DFT results

compound  space group  system  theory  remark  result  experimental value
K4Ca4Mo2S9  P-1  -  r²SCAN  -  volume 25.9 Å³/atom  -
Tl3ScF6  Fm-3m  -  r²SCAN  -  volume 19.5 Å³/atom  -
NaRa2IO6  Fm-3m  -  r²SCAN  -  energy to give off O2 3.29 eV per molecule; mass that the first step gives off as O2 9.2 %  -
LiNiO2  P2_1/c  -  r²SCAN+U  -  density 4.84 g/cm³; energy above competing phases 5 meV/atom  LiNiO2 (R-3m): density 4.8 g/cm³
Lu2NbO5(OH)  P1  treated as non-magnetic  r²SCAN  -  energy of formation -3.16 eV/atom  -
Li3F5  P4_2/m  -  PBE  -  net moment 0.00 μB/atom  -
UNCl3  Cmcm  -  r²SCAN+rVV10  -  density 4.91 g/cm³; energy above competing phases 232 meV/atom; cohesive energy 4.62 eV/atom  -
BaErAgSe3  Cmcm  -  r²SCAN  -  volume 26.8 Å³/atom  -
W2OsB2  Cmmm  treated as non-magnetic  r²SCAN  -  volume 11.2 Å³/atom  -
Tl2PbMgTe4  I-42m  -  HSE06  -  volume 33.9 Å³/atom  -
Ga3SeS2  C2/m  -  HSE06  -  calculated least direct gap 2.77 eV  -
SmOCl  R-3m  -  r²SCAN+rVV10  -  energy of formation -3.45 eV/atom  SmOCl (tetragonal, P4/nmm): formation enthalpy -1000.4 kJ/mol (298 K)
MoSi2N4  P-6m2  -  HSE06  -  energy of formation -1.00 eV/atom  -
Cs2CuFeCl6  I4/mmm  -  r²SCAN+rVV10  -  largest atomic moment 3.86 μB; magnetisation 0.00 T; lead of parallel spins over the best other order -80.9 meV per magnetic atom  -
KGaGe2Se6  P1  -  r²SCAN  -  volume 28.1 Å³/atom  -
Tl3MnFeTe4  P1  -  r²SCAN  -  calculated band gap 0.69 eV  -
Gd2S3-type Sc2O3  Pnma  -  PBE  -  density 4.33 g/cm³; energy above competing phases 167 meV/atom; cohesive energy 6.90 eV/atom  Sc2O3 (Ia-3): cohesive energy 7.03 eV per atom (with the zero-point motion left in, extrapolated to 0 K, from enthalpies of formation and atomisation); Sc2O3 (body-centred cubic, Ia-3): density 3.864 g/cm³
Sr2ZnTeO6  P2_1/c  -  HSE06  -  calculated band gap 3.50 eV  Sr2ZnTeO6 (C2/m): band gap 4.14 eV (powder, 298 K, diffuse reflectance)
Cs2CuHgCl6  P42/mnm  -  a test of r²SCAN+rVV10's magnetic order (no splitting calculated)  -  mean altermagnetic splitting in HSE06 0.000 eV  -
CeIr2Ge2  P4/nmm  -  r²SCAN  the magnetic order is undecided  largest atomic moment 0.80 μB; magnetisation 0.10 T; size of the spin polarisation at Fermi level 35 %; lead of parallel spins over the best other order 1 meV per magnetic atom  -
PtAl3  Pnma  -  r²SCAN  -  volume 16.3 Å³/atom  -
CrCl2  R-3  -  r²SCAN+U  -  net moment 0.00 μB/atom  -
RbLiHfO3  Cmcm  -  r²SCANh  -  calculated band gap 5.85 eV  -
LiBaIn3N4  Cm  -  r²SCANh  -  energy of formation -0.32 eV/atom  -
sanbornite (BaSi2O5)  -  -  DD-RSH-CAM with spin-orbit coupling  -  calculated band gap 9.14 eV  -
Li3Sc3Ni2Ge3  P3m1  -  PBE  -  calculated band gap 0.08 eV  -
alpha-CrPO4  -  -  r²SCAN+U  -  energy of formation -2.47 eV/atom  -
Mn2VF6  P42/mnm  -  r²SCAN  -  lead of parallel spins over the best other order -21 meV per magnetic atom  -
Cr2GeC MAX phase  P6_3/mmc  -  r²SCAN  -  energy of formation -0.04 eV/atom  -
Cs2PdSe4  Ibam  -  r²SCAN+rVV10  -  calculated band gap 0.89 eV  -
VReB  Cmcm  -  r²SCAN  -  bulk modulus 328 GPa  -
UTa2Nb2  R-3m  -  r²SCAN  -  energy of formation 0.09 eV/atom  -